## CdZnSeTe (P3m1)
B3LYP results
calculated Eg (direct): 1.239 eV

## CdZn₅S₄Se₂ (P3m1), applied [0001]–[11-20] shear of +2.25%
DD-PBE0 results
calculated Eg (direct): 2.628 eV

## CaYAsS (R3m), on the lattice of CaYPS
r2SCAN meta-GGA results
calculated Eg (direct): 1.308 eV

## Sc₂Se₂Te (Immm), at 1 GPa
HSE06 hybrid DFT results
calculated Eg (direct): 2.078 eV

## MgZnSi₂Sb₃P (P1), -1.6% axial strain in the [001] direction
DD-r²SCANH results
calculated Eg (direct): 1.260 eV

## MgCu2SiS4 (I-42m), +1.5% biaxial strain in the (001) plane
r2SCAN meta-GGA results
calculated Eg (direct): 2.047 eV
observed: unstrained MgCu2SiS4 (Pmn21): band gap = 3.2 eV (powder, UV/Vis/NIR diffuse reflectance)

## Cu2Bi2O2SSe (P4mm)
HISS results
calculated Eg (direct): 1.815 eV
observed: BiCuOS0.5Se0.5 (alloy, P4/nmm): band gap = 0.89 eV (infrared diffuse reflectance)

## MgHg3ZnTe5 (R3m)
PBE0 results
calculated Eg (direct): 1.102 eV

## CdIn4Sb4S (R3m)
HSE06 hybrid DFT results
calculated Eg (direct): 0.288 eV

## RaMgPH (P3m1)
HSE06 hybrid DFT results
calculated Eg (direct): 3.044 eV

## AgAl₃P₂Se₂ (P-4m2)
vdW-DF3-opt1 results
calculated Eg (direct): 1.348 eV

## NaBeP (P4/nmm)
r²SCANh results
calculated Eg (direct): 2.519 eV

## Rb₂SnCl₆ (rubidium hexachlorostannate(IV)) (R-3)
SG4 results
calculated Eg (direct): 2.550 eV
observed: Rb2SnCl6 (Fm-3m): optical gap = 4.42 eV (powder, diffuse reflectance)

## MgMoN₂ (P6₃/mmc), under biaxial strain of +3% in the (0001) plane, other dimensions fixed
HSE12 results
calculated Eg (direct): 2.384 eV

## TiSiO₄ (titanium orthosilicate) (I-4)
HSE06 hybrid DFT results
calculated Eg (direct): 6.121 eV

## InGa3P3Sb (P3m1), +1.6% biaxial strain in the (11-20) plane, other dimensions held
HSE06 hybrid DFT results
calculated Eg (direct): 0.252 eV
E_strained − E_unstrained: 6.676 meV/atom
average of the two in-plane principal stresses (tension taken as positive): 2.781 GPa

## YAlWO₆ (P312)
HISS results
calculated Eg (direct): 5.549 eV

## MgSnF6 (R-3)
WC results
calculated Eg (direct): 5.375 eV

## RbSbTe₂ (R-3m)
r²SCANh results
calculated Eg (direct): 1.779 eV

## YAlN₂ (P3m1), ε = +3% along [1-100], all other strain components zero
HSE06 hybrid DFT results
calculated Eg (direct): 3.333 eV

## B3 zinc monoxide
HSE06 hybrid DFT results
calculated Eg (direct): 2.220 eV
observed: band gap = 3.27 eV (zinc blende)

## KLiRbIrH₆ (F-43m)
DFT (PBEsol) results
calculated Eg (direct): 3.521 eV

## half-Heusler TaFeSb (F-43m), (111)-plane biaxial strain: +2.4%
r²SCAN+rVV10 results
calculated Eg (direct): 1.667 eV

## RbAlPH (P6₃mc)
WC results
calculated Eg (direct): 2.542 eV